Simulation summary

HSE06 predicts that InTe2 (P-3m1) (biaxial ε_∥ = -0.5%, (10-10) plane) has a density of electronic states g(E) within roughly 0.2 eV on either side of the Fermi level of 0.490 states/eV per atom and an average Fermi velocity of 8.380 10⁵ m/s.

HISS gives K2CuC2O6 (Fdd2) a total magnetic moment per atom of 0.09 μ_B/atom.

GFN1-xTB (tight binding) predicts that TiO2 (P63/mmc) (at 8 GPa) has a cell volume per atom of 19.3 A^3/atom. When TiO2 (P42/mnm) at ambient pressure is measured, the volume is 10.38 Å³/atom (diffraction).

PBEsol gives WRh2Al (P4/mmm) (biaxial ε_∥ = -2%, (100) plane) a density of electronic states g(E) within roughly 0.2 eV on either side of the Fermi level of 0.295 states/eV per atom, an average Fermi velocity of 6.230 10⁵ m/s, an E_strain of 19.05 meV per atom and a half-trace of the in-plane stress tensor (compression negative) of -11.33 GPa.

LDA gives paramontroseite VO2 (Pnma) (+1% uniaxial strain along [001]) a density of electronic states g(E) within roughly 0.4 eV on either side of the Fermi level of 0.608 states/eV per atom, an electron spin polarization in an energy window around E_F of 65.23 % and a largest local magnetic moment (spin contribution) of 0.980 Bohr magnetons.

HSE12 gives BaCaAl4O8 (Pm) (-2.25% biaxial strain in the (100) plane) a theoretical direct band gap of 6.800 eV and a median of the energy distribution of optical transitions of 14.65 eV.

PBEsol predicts that LaNi4Si (Cmmm) (with the lattice vectors of LaNi4Co) has a density of electronic states g(E) within roughly 0.2 eV on either side of the Fermi level of 0.642 states/eV per atom.

PBEsol gives KIrSe2 (P-3m1) a compression modulus of 63 GPa.

HSE06 gives K3CeSb2S8 (P2_1/c) a total magnetic moment per atom of 0.07 μ_B/atom.

r2SCAN predicts that FeZn12 (Im-3) has a total magnetic moment per atom of 0.19 μ_B/atom.

r2SCAN predicts that V3Se4 (P-1) (+1.5% uniaxial strain along [001]) (remark: doubtful: it relaxed to a cell whose proportions differ from the given one's by over 8%) has a total magnetic moment per atom of 0.57 μ_B/atom.

SevenNet-0 (machine-learned potential) gives WAl8 (I4/mmm) (remark: doubtful: it relaxed to a cell whose proportions differ from the given one's by over 8%) a ΔH_f of -0.13 eV/atom.

PBEsol predicts that MoCo5Pt6 (Immm) (at 4 GPa) has a unit-cell parameter a of 3.748 Å, a lattice parameter b of 7.395 Å, a c of 11.27 Å, a calculated density of 16.60 g/cc, a mean nearest-neighbour distance of 2.614 Å and a minimum first-shell distance around Mo of 2.619 Å.

PBEsol predicts that TlInAl2Po4 (P4/mcc) has a configurational energy (I422 ordering taken as zero) of -0.200 meV per atom.

HSE06 gives Ho2CN2O2 (P-3m1) (at 20 GPa) (remark: doubtful: the cells may be in different spin or electronic states, so their differences needn't come from the stated change) a hole effective mass (harmonic mean over directions) of 2.597 m₀ and a largest local magnetic moment (spin contribution) of 3.928 Bohr magnetons.

r2SCAN gives Cd3Be2Se4Te (R3m) (uniaxial strain ε = +3% along [0001]) a cell volume per atom of 25.5 A^3/atom.

rev-vdW-DF2 predicts that HfPt2Se3Te3 (Cm) has a calculated density of 8.577 g/cc, a mean nearest-neighbour distance of 2.615 Å, a unit-cell parameter a of 19.28 Å, a lattice parameter b of 3.860 Å, a c of 6.183 Å and a lattice parameter β (conventional cell) of 90.03 degrees.

PBEsol+D3(BJ) gives Mg3HgTeSe3 (Ima2) (remark: doubtful: it includes the strain energy of another functional's geometry) a configurational energy (R3m ordering taken as zero) of 2.063 meV per atom.

PBEsol+SOC gives Pr2PdZnO6 (R-3) a total magnetic moment per atom of 0.39 μ_B/atom.

HSE06+D3(BJ) predicts that VTaCSe2 (P3m1) has a second-order elastic constant C33 of 126.5 GPa, a second-order elastic constant C44 of 47.79 GPa and a VRH Poisson's ratio of 0.184.

SCAN+rVV10 gives Nb3Cr8Zn (P3m1) (remark: doubtful: it includes the strain energy of another functional's geometry) a ΔH_f of 0.22 eV/atom.

HSE06+D3(BJ) predicts that C4H4GaI3N2 (P-1) (-1.2% biaxial strain in the (010) plane) has a theoretical direct band gap of 3.322 eV.

OFR2 gives Sc6ZnS2 (P-62c) a density of electronic states g(E) within roughly 0.4 eV on either side of the Fermi level of 1.043 states/eV per atom.

HSE06+D3 gives C18H15NO2 (P2_1) (at 1.5 GPa) an electron band mass of 1.94 m₀.

r2SCAN predicts that Hf4ZrAg5 (P4/mmm) has a ΔH_f of 0.09 eV/atom.

EAM (force field) gives MoPt7 (I4/mmm) a compression modulus of 254 GPa.

PBEsol gives BaSrAg2O8 (P1) (with the lattice vectors of BaSrCu2O8) (remark: doubtful) an electron band mass of 2.28 m₀.

MACE-MPA-0 (machine-learned potential) gives Mg2MnCdSeTe3 (Pm) (remark: not the ground state) a lowest zone-center optical phonon frequency (negative if imaginary) of 32.35 cm^-1.

SCAN gives Tl4CdHgSi2Se8 (P-42m) a cell volume per atom of 27.3 A^3/atom.

r2SCAN gives Nb2ZrTaW4Si4 (Amm2) a calculated density of 11.65 g/cc, a mean nearest-neighbour distance of 2.571 Å, a unit-cell parameter a of 8.703 Å, a lattice parameter b of 5.053 Å, a c of 8.466 Å and a mean Nb-site bond distance (CN = 15) of 2.984 Å.

SevenNet-l3i5 (machine-learned potential) predicts that Cu4Hg2SiGeS8 (Amm2) has a ΔH_f of -0.34 eV/atom.

r2SCAN gives MnPd4Pt (C2/m) a density of electronic states g(E) within roughly 0.4 eV on either side of the Fermi level of 0.969 states/eV per atom and a largest local magnetic moment (spin contribution) of 4.135 Bohr magnetons.